DFT results

Within DFT-PBEsol, InAl4N2As3 in No. 119 (remark: without LO-TO splitting) is found to have a highest Γ-point phonon frequency of 518 1/cm.

Within rigid-ion Morse (force field), monoclinic ZrO2 in No. 14 (uniaxial [010] strain of -3.6%) is found to have a cell volume per atom of 11.8 Å3/atom. In experiments on unstrained ZrO2 (P21/c), the volume is 11.74 Å³/atom (diffraction).

Within DFT-HSE06, GaBNP in No. 26 (lattice fixed to that of AlBNP) is found to have a computed Eg^dir of 1.201 eV.

Within AM05, RhIn2 in No. 123 is found to have a computed bandgap of 0.00 eV.

Within r2SCAN-L, ReMoSSe3 in No. 156 (remark: doubtful: it includes the strain energy of another functional's geometry) is found to have a formation energy of -0.47 eV per atom.

BaSrAgAuO4 in No. 2 was studied in r2SCAN+D4, where its cell volume per atom equals 16.6 Å3/atom.

Within DFT (LDA), ZrNi2Ge in No. 194 is found to have a cell volume per atom of 13.7 Å3/atom.

NaZnP in P4/nmm was studied in PBEsol+D3(BJ), where its computed bandgap equals 0.82 eV.

Within DFT-PBEsol, V2AlC MAX phase (under biaxial strain of -0.5% in the (10-10) plane) is found to have a cell volume per atom of 11.6 Å3/atom.

Within DFT (LDA), Ba in Im-3m (-3% biaxial strain in the (001) plane) is found to have a cell volume per atom of 53.1 Å3/atom. Experiment gives unstrained Ba (Im-3m) a volume of 63.44 Å³/atom (300 K, diffraction).

TaHfVN3 in No. 174 was studied in SevenNet-0 (machine-learned potential), where its VRH shear modulus G equals 54.84 GPa, its modulus of elasticity (Hill average) equals 153.2 GPa, its elastic stiffness c11 equals 280.4 GPa, its elastic stiffness c12 equals 198.4 GPa, its elastic stiffness c13 equals 204.2 GPa and its elastic stiffness c33 equals 538.0 GPa.

Within DFT-PBEsol, Au3TlTiS4 in No. 215 is found to have a hole effective mass (harmonic mean over directions) of 0.442 m₀, a VRH shear modulus G of 11.09 GPa, a modulus of elasticity (Hill average) of 31.19 GPa, an elastic stiffness c11 of 84.26 GPa, an elastic stiffness c12 of 41.47 GPa and an elastic stiffness c44 of 6.91 GPa.

Ca2ScN3 in No. 71 was studied in MS1, where its cell volume per atom equals 14.0 Å3/atom.

Within DFT-HSE06, SrPtO3 in No. 63 is found to have a computed bandgap of 2.75 eV.

Within DFT-r2SCAN, BaTiPb2O6 in No. 99 is found to have a hole effective mass (harmonic mean over directions) of 1.651 m₀.

In3GaAl2N6 in No. 156 was studied in PET-MAD-S 1.6+D3(BJ) (machine-learned potential), where its VRH shear modulus G equals 78.64 GPa, its modulus of elasticity (Hill average) equals 204.5 GPa, its elastic stiffness c11 equals 278.8 GPa, its elastic stiffness c12 equals 118.2 GPa, its elastic stiffness c13 equals 100.3 GPa and its elastic stiffness c33 equals 343.6 GPa.